First-principles data

Task: estimate the HSE06 result for LaSb2O4Cl [P4/mmm].
Answer: calculated band gap 1.50 eV

Task: estimate the r2SCAN+rVV10 result for Fe2PdAs2Se4 [P21/c].
Answer: calculated band gap 0.00 eV

Q: What does HSE06 give for K3La2InO6 [C2/m]?
A: The calculated band gap is 4.37 eV.

Q: What does r²SCAN give for W3TcGeAs5 [Cm]?
A: The calculated band gap is 0.00 eV.

Q: What does r²SCAN give for LaHCl [P4/nmm]?
A: The calculated band gap is 0.00 eV.

Task: estimate the HSE06 result for suredaite (PbSnS3).
Answer: calculated band gap 1.60 eV
Experimentally, it has a band gap of 1.05 eV (orthorhombic).

Q: What does HSE06 give for BaBe2N2 [I4/mcm]?
A: The calculated band gap is 2.34 eV.

Task: estimate the HSE06 result for BaPbTeO6 [P312].
Answer: calculated band gap 3.41 eV

Task: estimate the HSE06 result for CsIn2F7 [Cmmm].
Answer: calculated band gap 6.08 eV

Task: estimate the r2SCAN+rVV10 result for ThSnSe3 [Pnma].
Answer: calculated band gap 1.84 eV

Task: estimate the HSE06 result for Li2PbCl6 [R-3].
Answer: calculated band gap 2.95 eV

Task: estimate the HSE06 result for GaRhCl6 [C2/c].
Answer: calculated band gap 3.49 eV

Task: estimate the r²SCAN result for CsNa3O2 [R3m].
Answer: calculated band gap 1.90 eV

Q: What does HSE06 give for Tl2O [R-3m]?
A: The calculated band gap is 0.91 eV.

Task: estimate the r2SCAN+rVV10 result for CaSiSe3 [P21/c].
Answer: calculated band gap 2.74 eV

Task: estimate the HSE06 result for Ba2Mg2Bi2O [I4/mmm].
Answer: calculated band gap 0.36 eV

Task: estimate the an optimally tuned hybrid with spin-orbit coupling result for MgZnO2 [P4/mmm].
Answer: calculated band gap 4.64 eV
Experimentally, MgZnO2 (alloy, P63mc) has a band gap of 4.5 eV (film).

Task: estimate the HSE06 result for Rb2Cd2O3 [C2/m].
Answer: calculated band gap 2.15 eV

Q: What does HSE06 give for BaBiO2Cl [Cmcm]?
A: The calculated band gap is 4.37 eV.
Measurements on BaBiO2Cl (Cmcm) find a band gap of 3.71 eV (powder, UV-vis diffuse reflectance).

Q: What does r²SCAN give for Rb2SrCl4 [C2]?
A: The calculated band gap is 5.54 eV.

Q: What does r2SCAN+rVV10 give for NbOBr2F [Cmcm]?
A: The calculated band gap is 1.18 eV.

Task: estimate the r²SCAN result for ReGa4 [Im-3m] (no spin).
Answer: calculated band gap 0.00 eV

Task: estimate the an optimally tuned hybrid with spin-orbit coupling result for Ba2GaSbO6 [Fm-3m].
Answer: calculated band gap 2.83 eV

Q: What does r²SCAN give for Pd4SbP [Cmc21]?
A: The calculated band gap is 0.00 eV.